According to GGA-PBE, LiZnVS4 (space group I-4) (at 0.5 GPa) has a volume of 23 Å³/atom.

According to SevenNet-l3i5 (machine-learned potential), perovskite-type ErRh3C has a volume of 14 Å³/atom.

At the SevenNet-l3i5 (machine-learned potential) level, Ge2STe (space group P4/mmm) (at 3 GPa) shows a volume of 23 Å³/atom.

According to GFN1-xTB (tight binding), GeSi2 (space group Imm2) (+0.8% biaxial strain in the (001) plane) has a volume of 23 Å³/atom.

In the lab, In (I4/mmm) shows a volume of 26.14 Å³/atom (diffraction). At the GGA-PBEsol level, In (space group I4/mmm) shows a volume of 26 Å³/atom.

Experiment gives AlAs (F-43m) a volume of 22.67 Å³/atom (diffraction). According to PBE+D3(BJ), zinc-blende AlAs (space group F-43m) has a volume of 23 Å³/atom.

According to PET-OMat-S (machine-learned potential), PbGe2Te3 (space group Immm) has a volume of 30 Å³/atom.

At the MACE-MPA-0 (machine-learned potential) level, LiMg2Ag (space group Fm-3m) (+0.75% uniaxial strain along [111]) shows a volume of 19 Å³/atom.

According to LDA, Ga2SbBi (space group P4mm) has a volume of 25 Å³/atom.

Experimentally, unstrained AuSn4 (Aea2) has a volume of 24.84 Å³/atom (diffraction). According to revTPSS, eta-AuSn4 (space group Ccce) (+1% biaxial strain in the (001) plane) has a volume of 25 Å³/atom.

At the GGA-PBE level, TiBi2S6 (space group Fdd2) (-0.75% biaxial strain in the (001) plane) shows a volume of 35 Å³/atom.

At the GGA-PBE level, BiScN2 (space group C2/m) shows a volume of 15 Å³/atom.